We ran DFT (r2SCAN) on CrTa in Cmmm and found that its calculated electronic band gap is 0.0 eV.
We ran MACE-MPA-0 (machine-learned potential) on Hg6S2Se3Te in P3m1 and found that its E_form is -0.2 eV/atom.
When Zr2TiGeO8 in Cm is calculated with DFT (r2SCAN) (remark: doubtful), the electron effective mass is 8.14 m_e.
When Ge8S2Se5Te in Pm is calculated with rev-vdW-DF2, the calculated lowest direct band-gap energy E_dir is 0.646 eV.
When W2CTa in R-3m is calculated with SCAN, the density of states within about 0.2 eV of the Fermi energy is 0.570 states/eV per atom and the Fermi-surface average of v_F is 4.098 10⁵ m/s.
When β-antimony tritelluride in C2/m is calculated with PBE+D3(BJ), the lattice parameter a is 15.16 Å, the b lattice parameter is 4.241 Å, the lattice parameter c is 9.626 Å, the density is 6.745 g/cm3, the mean distance to the closest neighbouring atom is 2.895 Å and the β (conventional cell) is 94.60 degrees. Experiment gives Sb2Te3 (R-3m) a density of 6.44 g/cm³ (298 K).
When ScGaN2 in R-3m is calculated with DFT (LDA), the calculated lowest direct band-gap energy E_dir is 2.605 eV.
We ran B3LYP on Sc2GaAlS6 in R3 (uniaxial strain ∥ [0001]: +1%) and found that its calculated lowest direct band-gap energy E_dir is 3.245 eV.
We ran PET-OMat-S (machine-learned potential) on LaCrGe3 in P63/mmc and found that its volume is 19 Å³ per atom. Measurements on it find a volume of 19.20 Å³/atom (295 K, diffraction).
We ran HSE06@PBE on CdZnF4 in Cmmm (uniaxial strain ∥ [100]: -1%) and found that its calculated electronic band gap is 5.3 eV.
We ran RPBE on Mn2NAs in P-6m2 (remark: doubtful) and found that its volume is 11 Å³ per atom.
We ran PET-OMAD-S (machine-learned potential) on Ta3AlC2 in P63/mmc ((0001) in-plane biaxial strain of +2%) and found that its volume is 13 Å³ per atom. In the lab, unstrained Ta3AlC2 (P63/mmc) shows a volume of 13.32 Å³/atom (293 K, diffraction).
When BaFe2PbO6 in P4/mmm is calculated with DFT (PBE), the volume is 12 Å³ per atom.
We ran DFT (PBE) on Fe4CdB4Pb in Cmmm (at 4 GPa) and found that its volume is 11 Å³ per atom.
When Ba2TiPbO6 in P4/mmm is calculated with DFT (r2SCAN), the calculated lowest direct band-gap energy E_dir is 0.759 eV.
We ran DFT (LDA) on a sheet of tin(IV) selenide (in-plane ε_xx = ε_yy = +1.2%) and found that its E(ε) − E(0) is 2.727 meV per atom and its avg. in-plane σ_2D (tension > 0) is 0.965 N/m.
We ran DFT (PBEsol) on Ba3HfTi2O9 in Amm2 (uniaxial strain ∥ [001]: -2.4%) and found that its E(ε) − E(0) is 5.395 meV per atom and its axial stress under uniaxial loading (tensile positive) is -5.246 GPa.
We ran PET-OMat-S+D3(BJ) (machine-learned potential) on Ga4Te3S in P3m1 ((0001) in-plane biaxial strain of -3%) and found that its E(ε) − E(0) is 15.42 meV per atom and its half-trace of the in-plane stress tensor (compression negative) is -3.127 GPa.
When Bi2Sb2Se3STe2 in Pm (+0.75% shear, axes [100] and [010]) is calculated with PET-OMAD-S+D3(BJ) (machine-learned potential), the E(ε) − E(0) is 0.113 meV per atom and the shearing stress is 0.190 GPa.
We ran B3LYP on Ba2ZrTiO6 in P4mm (+3% biaxial strain in the (001) plane) and found that its calculated electronic band gap is 4.1 eV. As measured, unstrained Ba2ZrTiO6 (alloy, Pm-3m) has a band gap of 3.3 eV (diffuse reflectance).
When Mo2TiCrN4 in P2/m is calculated with PET-OMat-S (machine-learned potential), the volume is 10 Å³ per atom.
We ran PBE+U on Mg2EuCu9 in P63/mmc and found that its E_form is -0.1 eV/atom.
When HfZrN2 in P-6m2 is calculated with TPSS (remark: doubtful: it includes the strain energy of another functional's geometry), the E_form is -1.8 eV/atom.
We ran DFT (PBEsol) on a sheet of CdSiSeTe2 (ε_yy = +1%, other strain components zero, y in-plane and ⊥ shortest lattice vector) and found that its calculated electronic band gap is 0.0 eV.
When In2ScGaO6 in R3 is calculated with DFT (PBE), the volume is 12 Å³ per atom.
When ScLaBiFeO6 in R3 is calculated with DFT (PBE) (remark: not the ground state), the total magnetic moment per atom is 0.5 μ_B/atom.
When quartz (silicon dioxide) in P3221 is calculated with PBE+D3(BJ) (remark: doubtful: it includes the strain energy of another functional's geometry), the E_form is -2.6 eV/atom. As measured, it has a formation enthalpy of -910.94 kJ/mol, or -3.1471 eV/atom (alpha, 298 K).
When Sc2Ga3BN6 in Cm is calculated with DFT (PBE), the volume is 11 Å³ per atom.
We ran optB88-vdW on Mg4STe3 in P-4m2 ((001) in-plane biaxial strain of +1.5%) (remark: without LO-TO splitting) and found that its highest optical phonon frequency at Γ is 313 cm⁻¹.
We ran PET-OMat-S (machine-learned potential) on Al3PAs2 in Cm and found that its shear modulus (VRH average) is 41.41 GPa, its Hill-averaged Young's modulus is 104.1 GPa, its maximum zone-centre phonon frequency ω_max of the modelled cell is 404.1 cm⁻¹, its energy difference ΔE with respect to the Imm2 ordered configuration is 2.129 meV per atom, its Hill-averaged Poisson ratio is 0.258 and its H_V (empirical estimate) is 6.253 GPa.
When RbVCl3 in P63/mmc is calculated with DFT (LDA), the softest optical mode frequency at q = 0 (negative if unstable) is 56.22 cm⁻¹.
We ran DFT (r2SCAN) on rubidium hexachloropalladate in Fm-3m (fixed Cs2PdCl6 cell) (remark: doubtful) and found that its hole eff. mass (directional harmonic avg.) is 2.445 m_e.